Simulation summary

Calculations on α-Fe (-1.2% [001] uniaxial strain) with EAM (force field) yield a V/N of 11.7 Å³/atom. In the lab, unstrained Fe (Im-3m) shows a volume of 11.64 Å³/atom (10 K, diffraction).
Calculations on MoIr (#166) with r2SCAN yield a V/N of 14.8 Å³/atom. When MoIr (Pmma) is measured, the volume is 14.64 Å³/atom (diffraction).
Calculations on LaSO (Cmce) (-0.75% biaxial strain in the (001) plane) with r2SCAN yield a V/N of 19.3 Å³/atom. In the lab, unstrained LaSO (Cmce) shows a volume of 19.43 Å³/atom (diffraction).
Calculations on Cs2SnSe3 (C2/m) with LDA yield a V/N of 37.1 Å³/atom. In experiments on it, the volume is 41.20 Å³/atom (diffraction).
Calculations on gray Se with PBE (remark: doubtful) yield a V/N of 28.9 Å³/atom. Experimentally, it has a volume of 26.10 Å³/atom (diffraction).
With PET-OMat-S (machine-learned potential), we obtain for CoGe (#166) ((11-20)-plane biaxial strain: +0.5%) a V/N of 12.9 Å³/atom.
Calculations on In2GaAlSe6 (R3) (+0.75% uniaxial strain along [0001]) with SevenNet-l3i5 (machine-learned potential) yield a V/N of 24.3 Å³/atom.
Calculations on fcc Pt with PBEsol yield a V/N of 15.0 Å³/atom. As measured, it has a volume of 15.09 Å³/atom (diffraction).